DFT results

Calculations on intermetallic Fe4Pt in I4/mmm with PBEsol (remark: doubtful) yield an electronic density of states near the Fermi level (within about 0.2 eV) of 1.064 states/eV per atom and a spin polarization near E_F of -47.09 %. Calculations on Zn2SO in Cm (+4.5% shear strain between [001] and [100]) with PBEsol yield a CBM effective mass of 0.16 m_0. With PBE, we obtain for lead germanide (PbGe7) in P3m1 a volume of 26 Å³/atom. With HSE06, we obtain for CuNaI2O6 in Pc a theoretical minimum direct band gap of 2.286 eV. Calculations on ordered InP0.5As0.5 in P-4m2 with r2SCAN (remark: without LO-TO splitting) yield a top zone-centre optical mode of 298 1/cm. With r2SCAN, we obtain for ZnCd3SeTe3 in R3m a CBM effective mass of 0.10 m_0. Calculations on BaCaTi2O6 in P4/mmm (+1.8% shear strain between [110] and [001]) with r2SCAN+D3(BJ)-ATM (remark: doubtful) yield a directionally averaged hole effective mass (harmonic mean) of 1.208 m_0. Calculations on rutile GeO2 in P4_2/mnm (-3.6% uniaxial strain along [001]) with PET-OMAD-S (machine-learned potential) (remark: without LO-TO splitting) yield a top zone-centre optical mode of 821 1/cm. When unstrained GeO2 (rutile, P42/mnm) is measured, the highest zone-centre phonon is 870 cm⁻¹ (B2g Raman). With PBEsol, we obtain for ordered Hf0.25Zr0.75N in P-6m2 an E_form of -1.9 eV per atom. Calculations on barium strontium vanadium oxide (Ba2Sr2V3O10) in Fmm2 with r2SCAN yield a maximum atom-resolved spin moment of 1.080 μB. Calculations on ordered CdS0.5Se0.5 in R3m (+5.4% shear strain between [11-20] and [0001]) with PBE yield an avg. NN distance r_NN of 2.596 angstrom, a shortest Se nearest-neighbour distance of 2.650 angstrom and a longest Se bond length in the first coordination shell of 2.686 angstrom. Calculations on an ultrathin sheet of GeBi2Te4 (+1% uniaxial strain in its plane, at right angles to a shortest lattice vector) with PBEsol (remark: doubtful) yield an EA of 4.5 eV. Calculations on pyrite-type CdS2 with PBE yield a density of 4.464 g/cm³, an avg. NN distance r_NN of 2.303 angstrom, a unit-cell edge length a of 6.404 angstrom and a mean Cd-site bond distance (CN = 6) of 2.736 angstrom. When it is measured, a = 6.303 Å (powder). With PBE, we obtain for magnesium tin oxide (MgSn2O3) in Cmc2_1 (on the lattice of MgZn2O3) an electronic density of states near the Fermi level (within about 0.4 eV) of 0.178 states/eV per atom. Calculations on half-Heusler SnPtMn with LAK yield a theoretical energy band gap of 0.0 eV. With PBEsol, we obtain for an ultrathin sheet of Ta2PdS3Se3 (+4.8% uniaxial strain in its plane, at right angles to a shortest lattice vector, other dimensions held) an electronic density of states near the Fermi level (within about 0.2 eV) of 0.128 states/eV per atom. With PBE, we obtain for an ultrathin sheet of SnSSe (on the lattice of WSSe) (remark: doubtful) a work function of 5.4 eV. Calculations on Mg3PAs in Pmm2 (+2% biaxial strain in the (001) plane) with r2SCAN yield a strain energy per atom of 6.718 meV atom⁻¹ and an average in-plane stress (σ_xx + σ_yy)/2 (tensile > 0) of 2.326 GPa. Calculations on intermetallic Mn2Fe3PtNi4 in P4mm with LDA yield an electronic density of states near the Fermi level (within about 0.2 eV) of 0.935 states/eV per atom, a spin polarization near E_F of -38.36 % and a maximum atom-resolved spin moment of 3.308 μB. Calculations on ordered PtS1.5Se0.5 in P3m1 with optB88-vdW (remark: doubtful) yield an electronic density of states near the Fermi level (within about 0.2 eV) of 0.101 states/eV per atom. With LAK, we obtain for intermetallic GdPd in Cmcm a net spin moment of 3.8 μB per atom. With PBE, we obtain for wurtzite ZnO in P63mc (+1.2% uniaxial strain along [0001]) an average strain perpendicular to the loading direction of -0.369 %. Calculations on Ga3In5Te3Se5 in Cm (-2% uniaxial strain along [010]) with PBE+D3(BJ) yield a unit-cell edge length a of 34.10 angstrom, a cell parameter along the b axis of 3.967 angstrom, a c lattice constant of 7.075 angstrom, a density of 5.524 g/cm³, an avg. NN distance r_NN of 2.609 angstrom and a shortest Te nearest-neighbour distance of 2.657 angstrom. With PBE, we obtain for SnGe2Te3 in P-3m1 (+2% biaxial strain in the (0001) plane) a volume of 30 Å³/atom.